At the SevenNet-0+D3(BJ) (machine-learned potential) level, zinc-blende ZnSe [F-43m] shows an elastic Debye temperature of 243.8 K. As measured, it has a Debye temperature of 278.5 K (from elastic constants, ultrasonic elastic constants at low temperature).
At the LDA level, ordered AlAs0.5Sb0.5 [R3m] shows a computed smallest direct gap of 0.262 eV.
According to LDA, Ag2MnSnS4 [I-42m] has a formation energy of -0.36 eV per atom.
According to SevenNet-l3i5 (machine-learned potential), Pd3Cu3Sn2 [Pmm2] (remark: without LO-TO splitting) has a highest zone-center phonon frequency of 194 cm⁻¹.
At the HSE06@PBE level, a sheet of HfO2 (on the lattice of PtO2) shows a computed band gap of 6.63 eV.
At the PET-OMat-S (machine-learned potential) level, CuAuGe2 [Pmn21] (remark: without LO-TO splitting) shows a highest zone-center phonon frequency of 208 cm⁻¹.
According to PBE, titanium orthosilicate [Cmmm] has a mean electron effective mass of 0.83 electron masses.
At the PBEsol0 level, MoSeTe [P63mc] (-0.8% biaxial strain in the (0001) plane) shows a computed band gap of 1.68 eV.
According to r2SCAN, ordered Hf0.6Zr0.4O2 [I4/mmm] (remark: doubtful) has a hole mass (harmonic mean over directions) of 0.736 m_e.
According to PBE, Li4AsF [R-3m] has a formation energy of -1.31 eV per atom.
At the LDA level, AlB5P6 [Amm2] (at 3 GPa) shows a density of states within about 0.4 eV of the Fermi level of 0.096 states/eV per atom.
According to PBEsol, AgCu2Al3 [Fmm2] (+0.8% biaxial strain in the (001) plane) has a volume of 14.8 Å³ per atom.
At the HSE06 level, BiScAl2O6 [I-42m] shows a computed band gap of 3.76 eV.
According to PET-OMat-S (machine-learned potential), MnFePtNi [Pmm2] (+2% biaxial strain in the (010) plane) has a volume of 13.3 Å³ per atom.
At the PET-OMAD-S (machine-learned potential) level, HfSnS4 [Imma] shows a bulk modulus of 43 GPa.
At the PBE level, ordered Cd0.5Zn0.5S [P-4m2] shows a volume of 22.9 Å³ per atom.